Simulation summary

At the DFT (PBE) level, Ag2Te (space group Pm-3m, cubic) shows a formation energy of 0.24 eV per atom. Experimentally, Ag2Te (P21/c) has a formation enthalpy of -37.2 kJ/mol, or -0.129 eV/atom (298 K).
At the DFT (r2SCAN) level, Na5Au3 (space group I4/mcm) shows a magnetic moment of 0.00 μB per atom.
At the DFT (r2SCAN) level, Ba2NdTaO6 (space group C2/m, monoclinic) (remark: 4f moments left out) shows a magnetic moment of 0.00 μB per atom.
According to r2SCAN+U, BaCo2O4 (space group Ima2, orthorhombic) has a volume of 15.2 Å³ per atom.
At the r2SCAN+U level, tetragonal LiMnO2 (space group I41/amd) shows a swelling with the Li, against the emptied crystal of 12.5 %, a mean voltage for removing all the Li of 3.33 V, a mean binding energy of the Li of 3.33 eV per atom, an energy above rivals with all the Li removed of 67 meV per atom and an energy above rivals once emptied of Li of 67 meV per atom.
According to DD-r2SCANH, KNaSiF6 (space group F-43m, cubic) has a calculated band gap of 14.43 eV.
At the r2SCAN+U level, hexagonal BaCoO3 shows an energy to give off O2 of 2.29 eV per molecule and a mass that the first step gives off as O2 of 1.6 %.
At the DFT (PBE) level, Sc3Hf3FeGa2 (space group P-62m, hexagonal) shows a formation energy of -0.36 eV per atom.
According to r2SCANh, defect chalcopyrite ZnIn2Te4 has a formation energy of -0.55 eV per atom.
At the r2SCAN+rVV10 level, BaCoS2 (space group Cmcm, orthorhombic) shows a volume of 23.3 Å³ per atom. In experiments on BaCoS2 (Cmme), the volume is 23.37 Å³/atom (diffraction).
According to hybrid DFT (HSE06), AlSbO3 (space group R-3, rhombohedral) has a calculated least direct gap of 4.70 eV.
At the r2SCAN+rVV10 level, the (0001) surface of Y2GeCl2 (space group R-3m) shows a surface energy of 0.10 J/m².
According to DFT (r2SCAN), Au3In (space group R-3m, rhombohedral) has a magnetic moment of 0.00 μB per atom.
At the DFT (PBE) level, Y2AlGe2 (space group P4/mbm, tetragonal) shows a density of 5.44 g/cm³, an energy above competing phases of 21 meV/atom, a cohesive energy of 4.60 eV/atom and a states at Fermi level of 0.48 per eV per atom.
According to DFT (PBE), double perovskite Pb2MgTeO6 (space group R-3, rhombohedral) has a formation energy of -1.42 eV per atom.
At the DFT (r2SCAN) level, CsTeF7 (space group R3, rhombohedral) shows a formation energy of -2.38 eV per atom.
At the r2SCAN+U level, Mn7SiO12 (space group P42/nmc) shows a magnetic moment of 1.45 μB per atom.
At the the Hubbard-I limit (on PBEsol, with multiplets scaled to measurement) level, Sm4Tl3Si2 (space group Cmmm, orthorhombic) shows a f ion's valence in the Hubbard-I limit of 3 and an energy to bring an electron from the filled bands into the f shell, in the Hubbard-I limit of 0.9 eV.
According to DFT (PBE), Ba2ZnP2 (space group Ibam) has a calculated band gap of 0.73 eV.
According to DFT (r2SCAN), UAuGe (space group P63/mmc, hexagonal) has a density of 12.68 g/cm³, an energy above competing phases of -46 meV/atom, a cohesive energy of 4.74 eV/atom and a states at Fermi level of 0.88 per eV per atom.
At the DFT (r2SCAN) level, Rb3NiO3 (space group Imm2, orthorhombic) shows a formation energy of -1.25 eV per atom.
According to DFT (r2SCAN), LiPt2Be (space group P4/mmm, tetragonal) has a density of 14.34 g/cm³, a cohesive energy of 4.89 eV/atom and a states at Fermi level of 0.227 per eV per atom.
According to r2SCAN+U, K2CoI3Br2 (space group P-4, tetragonal) has a formation energy of -1.07 eV per atom.
At the DFT (r2SCAN) level, Ba4Ir5Cd (space group C2/m, monoclinic) shows a magnetic moment of 0.00 μB per atom.
According to DFT (PBE), Hf2IrGe (space group Pmmn, orthorhombic) has a magnetic moment of 0.00 μB per atom.
According to DFT (PBE), MnSe (space group Pnma, orthorhombic) has a density of 7.67 g/cm³ and a cohesive energy of 3.34 eV/atom. Experimentally, MnSe (Fm-3m) has a density of 5.45 g/cm³ and a cohesive energy of 680 kJ/mol (heats of formation).
According to DFT (r2SCAN), zincblende CuCl (space group F-43m, cubic) has a density of 4.28 g/cm³, an energy above competing phases of 53 meV/atom and a cohesive energy of 3.15 eV/atom. Experiment gives it a density of 4.14 g/cm³ (nantokite, measured specific gravity) and a cohesive energy of 143 kcal/mol, or 3.1 eV per atom.
According to r2SCAN+rVV10, AuIrTeBr2 (space group C2/m, monoclinic) has a formation energy of -0.26 eV per atom.
According to DFT (r2SCAN), EuRh4SbAs2 (space group P4/mmm, tetragonal) has a bulk modulus of 107 GPa.
At the DFT (r2SCAN) level, ScHfNi2 (space group Fm-3m, cubic) shows a bulk modulus of 142 GPa.
According to hybrid DFT (HSE06), Ra2BiPaO6 (space group R-3, rhombohedral) has a calculated least direct gap of 4.14 eV and a density of 9.17 g/cm³.
At the DFT (r2SCAN) level, PaPdPtZn (space group P4/nmm, tetragonal) shows a magnetic moment of 0.00 μB per atom.